Simulation summary

O2 Sb1 (C2, no. 5) by DFT-r2SCAN → average volume per atom 17.2 Å^3/atom [experiment: O2 Sb1 (Pna21): volume 12.81 Å³/atom (diffraction)]
tantalum nitride (Ta5N3) (P21, no. 4) by DFT-r2SCAN → average volume per atom 12.8 Å^3/atom
ruthenium niobium oxide (RuNb2O5) (C2/m, no. 12) by DFT-r2SCAN → heat of formation -2.46 eV atom⁻¹
calcium yttrium antimonide (Ca3Y2Sb4) (P212121, no. 19) by DFT-r2SCAN → heat of formation -1.29 eV atom⁻¹
strontium thorium hydride (Sr2Th4H13) (Pmm2, no. 25) by DFT-r2SCAN → calculated density 7.20 g/cc, energy relative to competing phases -4 meV per atom, cohesive energy of the solid 3.64 eV atom⁻¹, electronic density of states at the Fermi level N(E_F) 0.19 per eV per atom
Nb2 O6 Se1 (P-1, no. 2) by r²SCAN+rVV10 → calculated density 4.94 g/cc, energy relative to competing phases 49 meV per atom, cohesive energy of the solid 6.07 eV atom⁻¹
molybdenum silver silicide (Mo3Ag2Si5) (P4/nmm, no. 129) by DFT-r2SCAN → heat of formation -0.16 eV atom⁻¹
hafnium niobium nitride (HfNb4N3) (I4/mmm, no. 139) by DFT-PBEsol → incompressibility 266 GPa
thallium ruthenium oxide (TlRuO4) (P2/c, no. 13) by DFT-r2SCAN → calculated density 8.22 g/cc, energy relative to competing phases 31 meV per atom, cohesive energy of the solid 4.22 eV atom⁻¹
scandium selenide (Sc3Se5) (P-1, no. 2) by r²SCAN+rVV10 → average volume per atom 24.0 Å^3/atom
scandium vanadium nitride (Sc2VN3) (C2/m, no. 12) by DFT-r2SCAN → calculated density 4.84 g/cc, energy relative to competing phases 47 meV per atom, cohesive energy of the solid 6.37 eV atom⁻¹, electronic density of states at the Fermi level N(E_F) 0.15 per eV per atom
barium yttrium magnesium carbide (BaY2Mg2C3) (P-1, no. 2) by DFT-r2SCAN → average volume per atom 23.5 Å^3/atom
chromium hafnium oxide (CrHfO5) (Pnna, no. 52) by r²SCAN+rVV10 → net magnetization 0.00 μ_B/atom
nickel cobalt iridium oxide (NiCoIr2O6) (P-1, no. 2) by r²SCAN+U → maximum local magnetic moment 2.52 μ_B, J_s 0.00 T
AcFe4Al8 (I4/mmm) by DFT-r2SCAN → incompressibility 102 GPa
Br2 Ca2 Te1 (P-3m1, no. 164) by diffusion Monte Carlo on cohesion (with LDA's fixed nodes) → atomisation energy per atom calculated with diffusion QMC 4.00 eV atom⁻¹
B1 Co7 H9 Sm5 (P4/nmm, no. 129) by revTPSS → heat of formation -0.48 eV atom⁻¹
Fe-Cu compound Fe3Cu5 (P21/m, no. 11) by DFT-r2SCAN → average volume per atom 11.6 Å^3/atom
nickel palladium fluoride (NiPdF4) (P21, no. 4) by r²SCAN+U → net magnetization 0.00 μ_B/atom
Mn5Os2Ga (P-4m2) by r²SCAN with spin-orbit coupling in second variation → orbital contribution μ_L to the moment of the most magnetic atom in r²SCAN 0.048 μ_B
Ti3NbSe2 (P4mm) by DFT-r2SCAN → heat of formation -0.84 eV atom⁻¹
Cr3Ta7O19 (Pm) by DFT-r2SCAN → maximum local magnetic moment 3.17 μ_B, J_s 0.00 T, energy of the lowest non-ferromagnetic order relative to the ferromagnetic state -204 meV per magnetic atom
B1 C1 Ti2 (Pmma, no. 51) by DFT-r2SCAN → heat of formation -0.94 eV atom⁻¹
strontium magnesium indium nitride (SrMg2In2N4) (P4/m, no. 83) by DFT-r2SCAN → calculated density 5.27 g/cc, cohesive energy of the solid 3.82 eV atom⁻¹